Computed values

formula & space group & method & average volume per atom [Å3/atom] & experimental value \\
\hline
stannous sulfide & P6$_{3}$/mmc & DFT-PBEsol & 24 & SnS (Pnma): volume 24.54 Å³/atom (diffraction) \\
Nb2Ru7Co & P3m1 & PET-OMat-S (machine-learned potential) & 14 & - \\